Formula	Space group	measured	Theory	Remark	Result
W3Os4B3	P6_3mc	-	r2SCAN	-	elastic shear modulus 114.2 GPa; elastic modulus (E) 310 GPa
TiCl2F	I4_1md	-	r2SCAN+U+rVV10	-	theoretical density 2.51 g cm⁻³; decomposition energy (negative if stable) 49 meV/atom
BaSr2F6	P-3m1	-	PBE0	-	calculated direct band gap 9.63 eV; theoretical density 4.49 g cm⁻³; decomposition energy (negative if stable) 14 meV/atom
Ba2CuFeO6	P4/mmm	-	r2SCAN	-	calculated band gap Eg 0.00 eV
Li2BaSn	P6_3mc	-	r2SCAN	-	ΔHf -0.52 eV atom⁻¹
ordered HgSe0.25S0.75	Pm	-	HSE06	-	calculated band gap Eg 2.21 eV
TlTaWO6	Ima2	-	r2SCAN, an upper bound	-	energy gain from the polar distortion 19.4 meV/atom; polarisation switching energy barrier Eb 19.4 meV/atom
CaZrO3	R-3	CaZrO3 (Pnma): formation enthalpy = -1767 kJ/mol, or -3.662 eV/atom (298 K, Kubaschewski's thermochemical tables)	HSE06	-	ΔHf -3.42 eV atom⁻¹
Rb2PdI4Br2	I4/mmm	-	HSEsol	-	average volume per atom 36.1 Å³/atom
LuAuSe2	R-3m	-	r2SCAN+rVV10	-	net spin moment 0.00 μB per atom
BaCd2(AsO4)2	R-3	-	r2SCAN	-	average volume per atom 14.0 Å³/atom
EuAsO4	I4_1/amd	-	the Hubbard-I limit (on PBEsol, with multiplets scaled to measurement)	-	ΔCT (occupied bands → 4f states) 3.58 eV; Hubbard-I lanthanide valency 3
Y2BiO3Br3	P4/nmm	-	r2SCAN+rVV10	-	average volume per atom 20.4 Å³/atom
LiCdGa3Sb4	I222	-	r2SCAN+rVV10	-	theoretical density 5.54 g cm⁻³; decomposition energy (negative if stable) 62 meV/atom; cohesive energy Ec 2.81 eV atom⁻¹
Li5Pt3	R-3m	-	r2SCAN	-	net spin moment 0.00 μB per atom
anhydrite (CaSO4)	-	electronic permittivity = 2.5 (anhydrite, polycrystal, optical frequencies)	r2SCAN	-	electronic part of the relative permittivity at the r²SCAN level 2.59
TmAgTe2	P-42_1m	density = 7.78 g/cm³ (tetragonal, AgGdTe2 type, X-ray)	r2SCAN+rVV10	-	theoretical density 7.76 g cm⁻³; decomposition energy (negative if stable) 2 meV/atom
HoScS3	R32	-	HSE06	4f levels left out	calculated band gap Eg 2.87 eV
Na2Mn2O(AsO4)2	Cm	-	r2SCAN+U	-	largest site-resolved magnetic moment 3.16 μ_B; net magnetization 0.00 T; energy of the lowest non-ferromagnetic order relative to the ferromagnetic state -51 meV per magnetic atom
Be2V3F13	R-3m	-	PET-OMat, Reuss's bound at 300 K (on a structure that the potential relaxed and DFT didn't)	-	MLIP-predicted bulk modulus (Reuss average) at 300 K 37 GPa
La2MoO6	I-42m	-	PBE	-	theoretical density 5.15 g cm⁻³; decomposition energy (negative if stable) 55 meV/atom; cohesive energy Ec 6.61 eV atom⁻¹
CdFeO3	Pnma	-	r2SCAN+U	-	ΔHf -1.31 eV atom⁻¹
Hf2NbTe2	I4/mmm	-	PBE	-	average volume per atom 25.3 Å³/atom
LiBaNbSe4	I-4	-	r2SCANh	-	ΔHf -1.46 eV atom⁻¹